First-principles data

[PBEsol] TiHf₂O₆ in C222: lattice constant a = 6.068 Å, lattice constant b = 10.25 Å, lattice constant c = 6.582 Å, density = 4.063 g/cm³, mean distance to the nearest neighbour = 1.864 Å, shortest distance from O to its first shell of neighbours = 1.807 Å
[PBE+U] VSeO4 in P21/c: lattice constant a = 3.932 Å, lattice constant b = 10.02 Å, lattice constant c = 8.207 Å, β of the conventional cell = 98.50 ° [observed: a = 4.017, b = 9.788, c = 8.001 Å (on the paper's own axes)]
[PBE] Fe₅Co₃ in Cmmm, ε_biax = +1.5% in the (001) plane: lattice constant a = 2.873 Å, lattice constant b = 4.097 Å, lattice constant c = 15.88 Å, density = 8.102 g/cm³, mean distance to the nearest neighbour = 2.444 Å, shortest distance from Fe to its first shell of neighbours = 2.443 Å
[PBE+D3(BJ)] TiPtS₄ in P2/m, external pressure of 4.5 GPa: lattice constant a = 5.133 Å, lattice constant b = 3.445 Å, lattice constant c = 5.678 Å, density = 6.142 g/cm³, mean distance to the nearest neighbour = 2.395 Å, shortest distance from Ti to its first shell of neighbours = 2.388 Å